elemental silicon (Ia-3), +3% isotropic strain within the (001) plane
functional: PBE
strain energy per atom: 18.43 meV atom⁻¹
mean in-plane stress (negative in compression): 5.248 GPa

Cd1 Mn1 Te2 (Pmmm)
functional: TPSS
magnetization M: 0.00 μB per atom

hexagonal close-packed columbium
functional: ADP (force field)
remark: doubtful: it relaxed to a cell whose proportions differ from the given one's by over 8%; without LO-TO splitting
highest Γ-point phonon frequency: 235 1/cm

AlSi2TaO8 (I-4m2), on the lattice of ScSi2TaO8
functional: HSEsol
calculated lowest direct bandgap: 5.783 eV

Cl4 Cu1 Ga1 (C2/m)
functional: PBE+D3(BJ)
remark: doubtful
directional harmonic mean hole mass ⟨1/mh*⟩⁻¹: 5.733 mₑ

Al1 In2 N6 Sc3 (C2/m)
functional: PBEsol
minimum first-shell coordination distance d_min of N: 2.131 Å
distance from nitrogen to the furthest atom in its first coordination sphere: 2.381 Å

Fe2Mo (P63/mmc), -1% uniaxial strain along [11-20]
functional: PBE
remark: doubtful
cell volume per atom: 12.2 Å3/atom

As2 Ba1 Cu1 Ru1 (I-4m2), uniaxial strain ε = +1% along [001]
functional: r2SCAN
calculated bandgap: 0.00 eV

chalcopyrite silver selenogallate (I-42d)
functional: LDA
cell volume per atom: 24.1 Å3/atom
experimental value: volume 24.42 Å³/atom (diffraction)

Co1 Cu1 (P-6m2)
functional: PET-OMat-S (machine-learned potential)
C44: 48.83 GPa

rock-salt BaS (Fm-3m)
functional: r2SCAN
bulk modulus B: 45 GPa
experimental value: bulk modulus 55.6 GPa

Hf1 O4 Sn1 (Cmmm)
functional: GW (G0W0 from PBE)
calculated lowest direct bandgap: 4.179 eV